{"formula": "anti-ThCr2Si2-type BiEr2O2", "xc": "PBEsol", "volume per atom [A^3/atom]": 19.8}
{"formula": "TiSi", "sg": "Fm-3m", "xc": "PET-MAD-S 1.6 (machine-learned potential)", "volume per atom [A^3/atom]": 16.2}
{"formula": "Fe2CaS4", "sg": "No. 141", "xc": "PBE", "volume per atom [A^3/atom]": 18.5}
{"formula": "PbSrGeO4", "sg": "No. 19", "case": "biaxially strained by +2.25% in the (010) plane", "xc": "PET-MAD-S 1.6 (machine-learned potential)", "volume per atom [A^3/atom]": 16.2}
{"formula": "ordered Ge0.75Si0.25O2", "sg": "No. 12", "case": "under uniaxial strain of -1% in the [001] direction", "xc": "PET-OMAD-S (machine-learned potential)", "volume per atom [A^3/atom]": 9.0}
{"formula": "ordered Si0.5Ge0.25Sn0.25", "sg": "No. 6", "xc": "r2SCAN", "volume per atom [A^3/atom]": 24.2}
{"formula": "wurtzite CdTe", "sg": "No. 186", "xc": "PBE", "volume per atom [A^3/atom]": 36.6, "measured": "CdTe (F-43m): volume = 34.01 Å³/atom (diffraction)"}
{"formula": "Mo2TiSiC4", "sg": "No. 156", "case": "ordered, space group P3m1, 10% unlike pairs", "xc": "r2SCAN", "volume per atom [A^3/atom]": 12.3}
{"formula": "SnRh2V", "sg": "No. 139", "case": "biaxially strained by +0.5% in the (001) plane", "xc": "r2SCAN", "volume per atom [A^3/atom]": 15.3, "measured": "unstrained SnRh2V (I4/mmm): volume = 15.04 Å³/atom (diffraction)"}
{"formula": "ScPS4", "sg": "No. 82", "xc": "PET-OMAD-S+D3(BJ) (machine-learned potential)", "volume per atom [A^3/atom]": 20.1}
{"formula": "ordered Sn0.25Si0.75", "sg": "No. 160", "xc": "SevenNet-0 (machine-learned potential)", "volume per atom [A^3/atom]": 23.5}
{"formula": "Li2TaNbO6", "sg": "R-3", "case": "-1% biaxial strain in the (10-10) plane", "xc": "MACE-MPA-0 (machine-learned potential)", "volume per atom [A^3/atom]": 10.9}
{"formula": "Nb2CAs MAX phase", "xc": "r2SCAN", "volume per atom [A^3/atom]": 14.4}
{"formula": "AgTaO3", "sg": "No. 221", "xc": "PBEsol", "volume per atom [A^3/atom]": 12.2, "measured": "AgTaO3 (R3c): volume = 12.10 Å³/atom (diffraction)"}
{"formula": "TaSiC2", "sg": "No. 160", "xc": "r2SCAN", "volume per atom [A^3/atom]": 12.3}
{"formula": "Zn2Sc", "sg": "No. 139", "xc": "PBEsol", "volume per atom [A^3/atom]": 16.4}
{"formula": "SrPbTi2O6", "sg": "P4/mmm", "xc": "revTPSS", "volume per atom [A^3/atom]": 12.2}
{"formula": "ordered In0.2Ga0.8P0.4As0.6", "sg": "No. 160", "xc": "PBEsol", "volume per atom [A^3/atom]": 22.7}
{"formula": "heazlewoodite-type Ni3Se2", "xc": "CHGNet 0.3.0 (machine-learned potential)", "volume per atom [A^3/atom]": 15.2, "measured": "volume = 15.21 Å³/atom (diffraction)"}
{"formula": "CuFe2LiO6", "sg": "No. 155", "xc": "PBE", "remark": "not the ground state", "volume per atom [A^3/atom]": 9.2}
{"formula": "ordered Zr0.25Ti0.75Si0.5Ge0.5", "sg": "No. 25", "xc": "PET-OMat-S (machine-learned potential)", "volume per atom [A^3/atom]": 16.4}
{"formula": "HfSSe", "sg": "P2/m", "case": "-3% biaxial strain in the (100) plane", "xc": "PBE+D3(BJ)", "volume per atom [A^3/atom]": 21.8}
{"formula": "ZnGeAs2", "sg": "P-4m2", "xc": "PBE+rVV10L", "volume per atom [A^3/atom]": 23.2, "measured": "ZnGeAs2 (I-42d): volume = 22.40 Å³/atom (diffraction)"}
{"formula": "Pb4SnSe5", "sg": "I4/mmm", "case": "+1.2% biaxial strain in the (001) plane", "xc": "PBE", "volume per atom [A^3/atom]": 30.6}